formula	symmetry	system	lab value	method	remark	result
Ruddlesden-Popper Sr$_2$MnO$_4$	-	(100)-plane biaxial strain: +2.4%	unstrained Sr2MnO4 (K2NiF4 type, I4/mmm): ordered moment = 2.42 μB (for Mn, along c, neutron diffraction)	DFT-r2SCAN	not the ground state	maximum spin magnetic moment on a single atom 2.574 μ_B; ΔE vs. the undeformed cell 12.71 meV per atom; mean in-plane stress (negative in compression) 6.253 GPa
Ta3As	Pm-3n	-	Ta3As (C2/c): volume = 17.00 Å³/atom (diffraction)	DFT-HSE06	-	average volume per atom 16.8 Å^3/atom
MgCO3	P321	-1% uniaxial strain along [0001]	unstrained MgCO3 (R-3c): volume = 9.31 Å³/atom (297 K, diffraction)	MS0	-	average volume per atom 9.4 Å^3/atom
Al4SiGe3P4	Cm	-	-	DFT-r2SCAN	-	a-axis length 19.43 Å; length of lattice vector b 3.902 Å; cell parameter along the c axis 6.751 Å; crystal density 3.121 g/cm³; average nearest-neighbor distance 2.375 Å; conventional-cell β 96.64 degrees
CdVO$_3$	Cmcm, orthorhombic	-	-	r2SCAN+D3(BJ)-ATM	-	electron effective mass 0.88 m₀
cubic aluminum arsenide	-	(111)-plane biaxial strain: -1%	-	GFN1-xTB (tight binding)	-	ΔE vs. the undeformed cell 1.818 meV per atom; mean in-plane stress (negative in compression) -1.354 GPa
Ti$_{10}$CdIn	C2/m, monoclinic	-	-	DFT-r2SCAN	-	N(E) within ~0.4 eV of E$_F$ 1.222 states/eV per atom
Ag2CdSiSeTe3	Cm	-3.6% biaxial strain in the (100) plane	-	PET-OMat-S (machine-learned potential)	-	frequency of the lowest Γ-point optical mode (negative values denote imaginary frequencies) 18.29 1/cm
KTl$_2$Br$_3$	Immm, orthorhombic	-	-	DFT-r2SCAN	-	⟨ε$_∞$⟩ 3.738; isotropically averaged refractive index n(λ → ∞) 1.933
NaF$_2$H	P6$_3$/mmc, hexagonal	-	NaF2H (R-3m): highest zone-centre phonon = 1500 cm⁻¹ (A2u, HF2 asymmetric stretch, broad band, vibrational and neutron spectroscopy)	DFT-PBEsol	without LO-TO splitting	maximum zone-center phonon frequency (no LO-TO splitting) 2256 1/cm
Zr$_4$InGeN$_2$	P$\bar{6}$m2, hexagonal	-	-	PET-OMat-S (machine-learned potential)	-	frequency of the lowest Γ-point optical mode (negative values denote imaginary frequencies) 70.80 1/cm
NaMgAsO$_4$	I$\bar{4}$, tetragonal	-	-	MACE-MPA-0 (machine-learned potential)	-	formation energy -2.07 eV atom⁻¹